Computed values

According to LDA, chalcopyrite ZnSiAs2 has a cell volume per atom of 20.9 A^3/atom.
At the HSE06 level, Al3ZnSc2 (R-3m) (+1.5% (0001) biaxial strain) shows a cell volume per atom of 18.2 A^3/atom.
According to HSE06, In2BaO4 (I4_1/amd) has a calculated band gap E_g of 3.10 eV. Experimentally, In2BaO4 (monoclinic, P21/c) has a band gap of 2.8 eV (powder, diffuse reflectance).
At the HSE12 level, InAgZr6 (Pm-3) shows a bulk modulus B of 96 GPa.
At the r2SCAN+SOC level, ScTi2Si2 (P4/mbm) shows a cell volume per atom of 16.2 A^3/atom.
At the PET-MAD-S 1.6 (machine-learned potential) level, Pt2Nb3Ta5 (Amm2) shows a cell volume per atom of 17.4 A^3/atom.
According to LAK, ZnRuLa (P-6m2) has a density of states N(E) averaged over approximately E_F ± 0.2 eV of 0.527 states/eV per atom.
At the TM level, YSbO2F2 (P-4m2) shows a CBM effective mass of 0.44 m₀.
At the vdW-DF3-opt1 level, ZrTe (P4/nmm) (+1.2% (001) biaxial strain) shows a lowest optical phonon frequency at Γ (imaginary shown as negative) of 58.04 cm⁻¹.
At the PBEsol level, SnPdF6 (R-3m) (same cell size and shape as PdPbF6) shows a mean nearest-neighbour distance of 2.017 angstrom and a mean Sn-site bond distance (CN = 12) of 2.716 angstrom.
According to HSE06, Ba2H3Br (P-3m1) has a calculated band gap E_g of 3.09 eV.
At the LDA level, B3GaP4 (P3m1) shows a lowest optical phonon frequency at Γ (imaginary shown as negative) of 93.42 cm⁻¹.